Simulation summary

| Formula | Symmetry | expt. | Functional | Result |
|---|---|---|---|---|
| HfSrO₃ | Pnma | a = 5.765, b = 8.134, c = 5.752 Å (powder, neutron diffraction, on the paper's own axes) | LAK | lattice constant a 5.836 Å; lattice constant b 8.220 Å; lattice constant c 5.808 Å |
| skutterudite RhAs₃ | - | a = 8.443 Å (skutterudite, 298 K) | AM05 | lattice constant a 8.446 Å |